DFT (PBEsol) gives Nb2Ni2GeSi in P4mm a softest optical mode frequency at q = 0 (negative if unstable) of 125.6 cm⁻¹, a phonon-limited in-plane resistivity ρab at 300 K of 43.61 μΩ cm, a c-axis resistivity due to electron-phonon scattering at 300 K of 16.01 μΩ cm, a λ of 0.332 and an electronic mean free path ℓ at 300 K of 4.349 nm.
MS2 gives cubic TiTa2Ru in F-43m, No. 216 (at p = 9 GPa) a density of states within about 0.2 eV of the Fermi energy of 0.970 states/eV per atom and a mean magnitude of the group velocity on the Fermi surface of 4.659 10⁵ m/s.
DFT (PBEsol) predicts that tetragonal ordered Y3ZnAl0.5In1.5 in I4mm, No. 107 has an average volume per atom of 23.8 Å³ per atom.
PET-MAD-S 1.6 (machine-learned potential) predicts that trigonal KLaPbF6 in P3, No. 143 (remark: without LO-TO splitting) has a top zone-centre optical mode of 385 cm⁻¹.
r2SCAN+rVV10 gives monoclinic HfSe2Br2 in C2/m, No. 12 (remark: doubtful: it includes the strain energy of another functional's geometry) an enthalpy of formation of -1.36 eV atom⁻¹.
PBEsol+DMFT predicts that Z-phase NbCrN (under uniaxial strain of +2% in the [001] direction) has a calculated VBM–CBM gap of 0.00 eV.
SevenNet-0 (machine-learned potential) predicts that Pd2B in C2/m (remark: doubtful: it relaxed to a cell whose proportions differ from the given one's by over 8%) has an average volume per atom of 12.4 Å³ per atom. Experimentally, Pd2B (Pnnm) has a volume of 12.47 Å³/atom (diffraction).
SevenNet-0 (machine-learned potential) predicts that Co2RuAl2 in C2/m has a highest Γ-point phonon frequency of the simulation cell of 362.4 cm⁻¹.
rev-vdW-DF2 predicts that monoclinic As4Se5 in P21/m, No. 11 (at p = 1.5 GPa) has a calculated minimum vertical band gap of 1.153 eV.
rVV10 gives monoclinic Sn3O4 (tritin tetroxide) in P21/c, No. 14 (under uniaxial strain of +1% in the [001] direction) a strain energy Es of 0.357 meV per atom and a uniaxial stress σ (positive in tension) of 0.701 GPa.
DFT (PBEsol) gives cubic NbRhGe in F-43m, No. 216 an incompressibility of 193 GPa.
AM05 predicts that trigonal Ba3SrNb2O9 in P-3m1, No. 164 has an average volume per atom of 15.9 Å³ per atom. Measurements on Ba3SrNb2O9 (P63/mmc) find a volume of 16.33 Å³/atom (diffraction).
PET-OMat-S (machine-learned potential) gives tetragonal Mg3BN3 (magnesium boron nitride) in P4/mmm, No. 123 (under uniaxial strain of +1.2% in the [001] direction) a lattice thermal conductivity (κxx + κyy + κzz)/3 at 300 K of 12.98 W m⁻¹ K⁻¹, a basal-plane (⊥ c) lattice thermal conductivity at T = 300 K of 15.18 W m⁻¹ K⁻¹, a κL along the c axis at 300 K of 8.586 W m⁻¹ K⁻¹ and a mean κ_lat of the monoisotopic crystal at T = 300 K of 13.34 W m⁻¹ K⁻¹.
DFT (PBEsol) predicts that trigonal ordered HgBe2S1.5Se1.5 in P3m1, No. 156 (remark: doubtful) has a one-third of the trace of the high-frequency dielectric tensor of 7.272 and a directionally averaged long-wavelength refractive index of 2.697.
HSE06 hybrid DFT gives tetragonal Ti4ZrC4 in I4/m, No. 87 an enthalpy of formation of -0.97 eV atom⁻¹.
DFT (PBEsol) gives Sr2Mn2OTe2F2 in I4/mmm (on the lattice of Sr2Mn2OSe2F2) a softest optical mode frequency at q = 0 (negative if unstable) of 84.55 cm⁻¹.